{"formula": "monoclinic C5H8N4O4", "sg": "Cc, #9", "case": "at 2 GPa", "xc": "r2SCAN+D3(BJ)", "remark": "without LO-TO splitting", "top zone-centre optical mode [cm-1]": 3570}
{"formula": "tetragonal Al5PtCo2", "sg": "I4/mmm, #139", "xc": "PBEsol", "remark": "without LO-TO splitting", "top zone-centre optical mode [cm-1]": 373}
{"formula": "orthorhombic CoPd5Ni6", "sg": "Pmm2, #25", "xc": "EAM (force field)", "remark": "without LO-TO splitting", "top zone-centre optical mode [cm-1]": 278}
{"formula": "tetragonal Ca2IrO4", "sg": "I4/mmm, #139", "xc": "SevenNet-l3i5 (machine-learned potential)", "remark": "without LO-TO splitting", "top zone-centre optical mode [cm-1]": 776}
{"formula": "monoclinic Fe2CoNi8", "sg": "C2/m, #12", "xc": "EAM (force field)", "remark": "without LO-TO splitting", "top zone-centre optical mode [cm-1]": 298}
{"formula": "cubic YMgAl4", "sg": "F-43m, #216", "xc": "PBEsol", "remark": "without LO-TO splitting", "top zone-centre optical mode [cm-1]": 407}
{"formula": "CS2", "sg": "P42/mnm", "case": "at 1.5 GPa", "lab value": "CS2 (Cmce) at ambient pressure: highest zone-centre phonon 1530 cm⁻¹ (ATR infrared)", "xc": "PET-MAD-S 1.6+D3(BJ) (machine-learned potential)", "remark": "without LO-TO splitting", "top zone-centre optical mode [cm-1]": 1531}
{"formula": "C6HI2N3O6", "sg": "C2", "xc": "SevenNet-l3i5+D3(BJ) (machine-learned potential)", "remark": "without LO-TO splitting", "top zone-centre optical mode [cm-1]": 3150}
{"formula": "tetragonal BaLaAl2O6", "sg": "P4/mmm, #123", "xc": "PET-OMat-S (machine-learned potential)", "remark": "without LO-TO splitting", "top zone-centre optical mode [cm-1]": 602}
{"formula": "orthorhombic TiNb2Mo3", "sg": "Cmmm, #65", "xc": "PET-MAD-S 1.6 (machine-learned potential)", "remark": "without LO-TO splitting", "top zone-centre optical mode [cm-1]": 259}
{"formula": "rhombohedral Eu4MgIn3", "sg": "R-3m, #166", "xc": "PBEsol", "remark": "without LO-TO splitting", "top zone-centre optical mode [cm-1]": 175}
{"formula": "tetragonal BiInOS2", "sg": "P4/nmm, #129", "xc": "rev-vdW-DF2", "remark": "without LO-TO splitting", "top zone-centre optical mode [cm-1]": 464}
{"formula": "C2Cl4N3P", "sg": "Cmcm", "case": "at 8 GPa", "xc": "PET-MAD-S 1.6+D3(BJ) (machine-learned potential)", "remark": "without LO-TO splitting", "top zone-centre optical mode [cm-1]": 1573}
{"formula": "monoclinic C7H12Cl6N6O6", "sg": "C2, #5", "case": "at 2 GPa", "xc": "r2SCAN+D3(BJ)", "remark": "without LO-TO splitting", "top zone-centre optical mode [cm-1]": 3754}
{"formula": "hexagonal TiZr8", "sg": "P6/mmm, #191", "xc": "MACE-MPA-0 (machine-learned potential)", "remark": "without LO-TO splitting", "top zone-centre optical mode [cm-1]": 130}
{"formula": "cubic ZrAg3S4", "sg": "P-43m, #215", "xc": "PET-OMat-S (machine-learned potential)", "remark": "without LO-TO splitting", "top zone-centre optical mode [cm-1]": 368}
{"formula": "monoclinic K3Rb3H4Cl2", "sg": "C2, #5", "xc": "PBEsol", "remark": "without LO-TO splitting", "top zone-centre optical mode [cm-1]": 634}
{"formula": "monoclinic Pb3Sn2HgTe6", "sg": "C2/m, #12", "xc": "r2SCAN", "remark": "without LO-TO splitting", "top zone-centre optical mode [cm-1]": 111}
{"formula": "Hf4FeCuP2", "sg": "Pm", "xc": "PET-OMat-S (machine-learned potential)", "remark": "without LO-TO splitting", "top zone-centre optical mode [cm-1]": 345}
{"formula": "rhombohedral La2Pt", "sg": "R-3m, #166", "xc": "PBEsol", "remark": "without LO-TO splitting", "top zone-centre optical mode [cm-1]": 132}
{"formula": "cubic NaTlMnH6", "sg": "F-43m, #216", "xc": "MACE-MPA-0 (machine-learned potential)", "remark": "not the ground state; without LO-TO splitting", "top zone-centre optical mode [cm-1]": 1697}
{"formula": "PtRu2NiGe4", "sg": "Pm", "xc": "PET-OMat-S (machine-learned potential)", "remark": "without LO-TO splitting", "top zone-centre optical mode [cm-1]": 269}
{"formula": "tetragonal V2Pd3Zn", "sg": "P4/mmm, #123", "xc": "PET-OMat-S (machine-learned potential)", "remark": "without LO-TO splitting", "top zone-centre optical mode [cm-1]": 265}
{"formula": "monoclinic Na2Cr2O7", "sg": "C2/m, #12", "xc": "SevenNet-0 (machine-learned potential)", "remark": "without LO-TO splitting", "top zone-centre optical mode [cm-1]": 958}